anti-Th3P4-type Gd4Sb3: theory against experiment

Band gap
- calculated, r2SCAN+rVV10: 0.00 eV
- calculated, DFT (r2SCAN): 0.00 eV
- experiment: 0 eV (anti-Th3P4 type (anti D7_3), metallic, no gap)

Formation energy
- calculated, r2SCAN+rVV10: -1.25 eV/atom
- calculated, DFT (r2SCAN): -1.231 eV/atom
- experiment: -811.8 kJ/mol, or -1.202 eV/atom (formation enthalpy, powder, 300 K, calorimetry)